DFT-PBEsol gives moissanite-6H (silicon carbide) (remark: without LO-TO splitting) a top zone-centre optical mode of 931 1/cm. Measurements on SiC (3-layer polytype, F-43m) find a highest zone-centre phonon of 795 cm⁻¹ (Raman).
GW (G0W0 from r2SCAN) gives K2CuIrH6 in P-3m1 (-0.5% biaxial strain in the (0001) plane) a calculated band gap of 3.32 eV.
PET-OMat-S (machine-learned potential) predicts that dimanganese phosphide in P4/nmm, #129 (remark: not the ground state; without LO-TO splitting) has a top zone-centre optical mode of 416 1/cm.
DFT-r2SCAN predicts that Zr2Pt2GaSb in I-42d (at 4 GPa) has a volume per atom of 20.2 Å3/atom.
DFT-HSE06 predicts that the La-Ga compound LaGa3 in Pmmn, #59 has a calculated band gap of 0.00 eV.
TM gives Zr6CO5 in P4/mmm a calculated band gap of 0.00 eV.
DFT-r2SCAN gives MgHg4Se4Te in I-4m2 a cell length a of 4.423 Å, a length of lattice vector c of 30.67 Å, a crystal density of 7.032 g/cm^3, a mean NN distance of 2.670 Å, a minimum first-shell coordination distance d_min of Se of 2.590 Å and a longest center-to-vertex distance in the Se coordination polyhedron of 2.690 Å.
r2SCAN+D4 gives gallium selenide in Pnnm, #58 a frequency of the lowest Γ-point optical mode (negative values denote imaginary frequencies) of 51.87 1/cm, a mean high-frequency relative permittivity of 7.560 and a n∞ (orientational average) of 2.749. As measured, GaSe (phase not stated) has an electronic permittivity of 6.55 and a refractive index of 2.94 (at 589 nm).
SevenNet-0 (machine-learned potential) predicts that CdCuOS in P4/nmm (+1.5% biaxial strain in the (100) plane, other dimensions held) has a strain energy of 3.566 meV/atom and an average in-plane normal stress (+ tensile, − compressive) of 2.321 GPa.
OFR2 gives SiSn in Pmma (+2.4% biaxial strain in the (001) plane) a volume per atom of 27.3 Å3/atom.
PET-OMAD-S (machine-learned potential) gives the Hf-W compound HfW in Fd-3m, #227 a volume per atom of 17.7 Å3/atom.
HSE12+SOC gives the calcium platinum gallium nitride Ca2PtGaN in P4/mmm, #123 a frequency of the lowest Γ-point optical mode (negative values denote imaginary frequencies) of -37.46 1/cm.
evGW0@r2SCAN gives cubic barium disilicide (remark: doubtful) a calculated minimum direct energy gap of 0.319 eV. When BaSi2 (Pnma) is measured, the smallest direct gap is 1.39 eV (film, 500 nm, 295 K, direct absorption edge from photocurrent spectrum).
DFT-r2SCAN gives BaCaBeSb2 in Cmc21 (at 1 GPa) a longest center-to-vertex distance in the Be coordination polyhedron of 2.682 Å and a relative volume change of -2.349 %.
PET-MAD-S 1.6 (machine-learned potential) predicts that the tungsten carbide W4C3 in Cmmm, #65 has an E_f of 0.07 eV/atom.
DFT-HSE06 gives CN3Nb4 in Cmm2, #35 a calculated band gap of 0.00 eV.